Calculated properties

At the GGA-PBE level, TaNb5P6 (space group Imm2) shows a formation energy of -1.04 eV per atom.

According to LDA, LaYTa<sub>2</sub>O<sub>8</sub> (space group C2) has a formation energy of -3.61 eV per atom.

At the GGA-PBEsol level, indium mononitride (InN) shows a formation energy of -0.14 eV per atom. Experiment gives InN (P63mc) a formation enthalpy of -4.8 kcal/mol (298 K).

According to r2SCAN+D3(BJ), 2H-tantalum disulphide has a formation energy of -1.28 eV per atom. Measurements on it find a formation enthalpy of -354 kJ/mol (powder, Kubaschewski's thermochemical tables).

According to RPBE, Ba<sub>2</sub>TiNbO<sub>6</sub> (space group P4/mmm) (remark: doubtful: it includes the strain energy of another functional's geometry) has a formation energy of -2.95 eV per atom.

At the MACE-MPA-0 (machine-learned potential) level, ordered InAs<sub>0.75</sub>Sb<sub>0.25</sub> (space group I-42m) shows a formation energy of -0.20 eV per atom.

At the r²SCAN level, As1 Br3 Sr3 (space group #221) shows a formation energy of -2.19 eV per atom.

According to SevenNet-l3i5 (machine-learned potential), NbWS<sub>3</sub>Se (space group C2/m) (remark: doubtful: it includes the strain energy of another functional's geometry) has a formation energy of -0.83 eV per atom.

According to LDA, CuSn4 (space group Ccce) (remark: doubtful: it includes the strain energy of another functional's geometry) has a formation energy of -0.02 eV per atom.

According to GGA-PBE, LaPt<sub>2</sub>GeSi (space group P4/nmm) has a formation energy of -1.02 eV per atom.

At the r²SCAN level, In2GaAl2Sb5 (space group Cm) (remark: doubtful: it includes the strain energy of another functional's geometry) shows a formation energy of -0.23 eV per atom.

According to PET-OMat-S (machine-learned potential), Ca<sub>2</sub>Mg<sub>2</sub>CdCuS<sub>6</sub> (space group P31m) has a formation energy of -1.13 eV per atom.

According to GGA-PBEsol, Hf<sub>5</sub>TiN<sub>6</sub> (space group P4/mmm) has a formation energy of -1.96 eV per atom.

According to PET-OMat-S+D3(BJ) (machine-learned potential), GaAlAsSb (space group Pm) has a formation energy of -0.18 eV per atom.

According to PET-OMAD-S+D3(BJ) (machine-learned potential), Hf<sub>2</sub>ZrS<sub>4</sub>Se<sub>2</sub> (space group C2/m) has a formation energy of -1.58 eV per atom.

At the GGA-PBEsol level, Hf<sub>2</sub>TiCN<sub>2</sub> (space group P3m1) (remark: doubtful: it includes the strain energy of another functional's geometry) shows a formation energy of -1.62 eV per atom.

At the PBE+D3 level, InGa<sub>2</sub>AlAs<sub>4</sub> (space group Cm) (remark: doubtful: it includes the strain energy of another functional's geometry) shows a formation energy of -0.36 eV per atom.

At the LDA level, a free-standing 2D crystal of NiSO (space group R3m) (1 layer) shows a formation energy of -0.46 eV per atom.

According to LDA, Mg<sub>6</sub>ZnCdS<sub>8</sub> (space group P-1) (remark: doubtful: it includes the strain energy of another functional's geometry) has a formation energy of -1.33 eV per atom.

According to PBE+D3, AgInI<sub>4</sub> (space group P2/m) has a formation energy of -0.75 eV per atom.

According to LDA, a free-standing 2D crystal of 4H-stannic sulfide (space group P6<sub>3</sub>mc) (1 layer) (remark: doubtful: it includes the strain energy of another functional's geometry) has a formation energy of -0.46 eV per atom.

According to PET-MAD-S 1.6 (machine-learned potential), a sheet of TaMoS4 (space group Pmmn) (1 layer) (remark: doubtful: it includes the strain energy of another functional's geometry) has a formation energy of -1.11 eV per atom.

At the MACE-MPA-0+D3(BJ) (machine-learned potential) level, monoclinic Li2ZrO3 (space group C2/c) shows a formation energy of -2.92 eV per atom. In experiments on it, the formation enthalpy is -1757.3 kJ/mol, or -3.0355 eV/atom (298 K).

At the GGA-PBE level, Sr<sub>2</sub>SnTiO<sub>6</sub> (space group P4/mmm) (remark: doubtful: it includes the strain energy of another functional's geometry) shows a formation energy of -2.63 eV per atom.